First-principles data

When Ca4Pt4AlCd in Pmmm, no. 47 (periodic 1/1 multilayer) is calculated with DFT (PBEsol), the volume is 21.4 Å³/atom. When LaAuSbBi in Pmm2, no. 25 is calculated with DFT (PBEsol), the density of states within about 0.4 eV of the Fermi level is 0.357 states/eV per atom. We ran DFT (r2SCAN) on Ta5V5Ru2 in Pmmm, no. 47 (periodic 1/1 multilayer) and found that its density of states within about 0.4 eV of the Fermi level is 0.929 states/eV per atom. As measured, SrC2 (I4/mmm) has a formation enthalpy of -18 kcal/mol, or -0.26 eV/atom (298 K). When SrC2 in C2/m, no. 12 is calculated with DFT (PBEsol), the energy of formation is 0.08 eV/atom. When Ba4Sr6PdPt in Pmmn, no. 59 (periodic 2/2 multilayer) is calculated with DFT (r2SCAN), the energy of formation is -0.29 eV/atom. When La2AlFeO6 in R-3m, no. 166 (periodic 2/2 multilayer) is calculated with DFT (PBEsol), the density of states within about 0.4 eV of the Fermi level is 0.264 states/eV per atom, the spin polarisation near the Fermi level is -63.03 % and the largest spin moment on one atom is 2.564 μB. We ran r2SCAN+rVV10 on a 2D form of PbZnSe2 and found that its energy of formation is -0.44 eV/atom. We ran HSE12s on antiperovskite Ca3SnO (remark: doubtful) and found that its computed band gap is 0.40 eV. When Ti2FeRh in Fm-3m is calculated with optPBE-vdW, the density of states within about 0.4 eV of the Fermi level is 0.996 states/eV per atom, the spin polarisation near the Fermi level is 20.78 %, the largest spin moment on one atom is 0.934 μB, the magnetocrystalline anisotropy (positive for an easy axis) is 0.000 meV/atom, the magnetocrystalline anisotropy per volume (positive for an easy axis) is 0.000 MJ/m³ and the orbital moment of the most magnetic element is 0.013 μB. When NbTaCo3Ir in R3m is calculated with DFT (r2SCAN), the lattice constant a is 4.728 Å, the lattice constant c is 12.77 Å, the density is 12.96 g/cm³, the mean distance to the nearest neighbour is 2.532 Å and the mean distance from Ir to its 6 nearest neighbours is 2.528 Å. When Ti3Ag3Pt2 in R-3m (2 + 2 superlattice) is calculated with DFT (r2SCAN) (remark: doubtful), the density of states within about 0.4 eV of the Fermi level is 0.895 states/eV per atom. When YLuGe2 in Pmma, no. 51 (periodic 1/1 multilayer) is calculated with optB88-vdW (remark: doubtful: the cell isn't fully relaxed), the computed band gap is 0.00 eV. When Cs2MnCdBr6 in P-3m1 (1 + 1 superlattice) is calculated with DFT (PBEsol) (remark: doubtful), the mean electron mass is 2.36 m_e. We ran DFT (PBEsol) on Au2Zn3Cu3 in Pmmm, no. 47 (periodic 1/1 multilayer) and found that its energy of formation is -0.15 eV/atom. We ran DFT (PBEsol) on ordered Sn0.5Ge0.5Se2 in I-4, no. 82 (periodic 3/3 multilayer) and found that its onset of strong absorption (10 per μm) is 1.819 eV, its reflectance at 589 nm is 38.05 %, its refractive index at 589 nm is 3.666, its extinction coefficient at 589 nm is 1.379, its refractive index at 193 nm is 1.700 and its extinction coefficient at 193 nm is 2.147. When YLuTa2N4 in P-3m1, no. 164 (periodic 1/1 multilayer) is calculated with DFT (r2SCAN), the density of states within about 0.4 eV of the Fermi level is 0.030 states/eV per atom. In the lab, CuPN2 (I-42d) shows a = 4.503, c = 7.616 Å (powder X-ray diffraction). We ran hybrid DFT (HSE06) on CuPN2 in I-42d, no. 122 and found that its lattice constant a is 4.483 Å, its lattice constant c is 7.619 Å, its density is 5.314 g/cm³, its mean distance to the nearest neighbour is 1.757 Å and its mean distance from Cu to its 4 nearest neighbours is 2.117 Å. We ran DFT (PBEsol) on HgP2 in P63/mmc, no. 194 and found that its energy of formation is 0.03 eV/atom. We ran AM05 on Sc3TiPt2 in P4/mmm (remark: doubtful: it includes the strain energy of another functional's geometry) and found that its energy of formation is -0.74 eV/atom. When Nb5Mn in Cmmm, no. 65 is calculated with DFT (r2SCAN), the density of states within about 0.4 eV of the Fermi level is 0.993 states/eV per atom. When Mo2NiPt in Pmm2, no. 25 (periodic 1/1 multilayer) is calculated with DFT (PBEsol), the volume is 13.9 Å³/atom. When TaFe2Ni2Zn in Imm2, no. 44 (periodic 1/1 multilayer) is calculated with hybrid DFT (HSE06) (remark: doubtful: it includes the strain energy of another functional's geometry), the energy of formation is 0.01 eV/atom. When LaFeC2 in Cc, no. 9 is calculated with hybrid DFT (HSE06), the density of states within about 0.4 eV of the Fermi level is 0.240 states/eV per atom, the spin polarisation near the Fermi level is -14.49 % and the largest spin moment on one atom is 1.937 μB. We ran hybrid DFT (HSE06) on Zn4Ga2MgAl in C2/m, no. 12 (periodic 1/1 multilayer) and found that its computed band gap is 0.00 eV. We ran MACE-MPA-0 (machine-learned potential) on Rh3Fe in P63/mmc and found that its energy of formation is -0.04 eV/atom. When Ti2Fe2Ir2AlGa in P-4m2, no. 115 (periodic 1/1 multilayer) is calculated with rMS-RPBEl, the hole mass (harmonic mean over directions) is 0.320 m_e. When RbKBa2P2 in P-4m2, no. 115 (periodic 1/1 multilayer) is calculated with DFT (r2SCAN), the computed band gap is 1.31 eV. We ran RPA@r2SCAN on Ti2GaC in R3m, no. 160 and found that its energy of formation is -0.77 eV/atom. When VWC2 in Imm2, no. 44 is calculated with DFT (r2SCAN), the energy of formation is -0.19 eV/atom. When InAl2GaAs2Sb2 in P1, no. 1 is calculated with DFT (PBEsol), the volume is 27.0 Å³/atom. When SrCaAgMg in P-1, no. 2 (periodic 2/2 multilayer) is calculated with vdW-DF-cx, the energy of formation is -0.16 eV/atom. When ZrRu2SiGe in Pmmn, no. 59 (periodic 2/2 multilayer) is calculated with hybrid DFT (HSE06), the energy of formation is -0.79 eV/atom.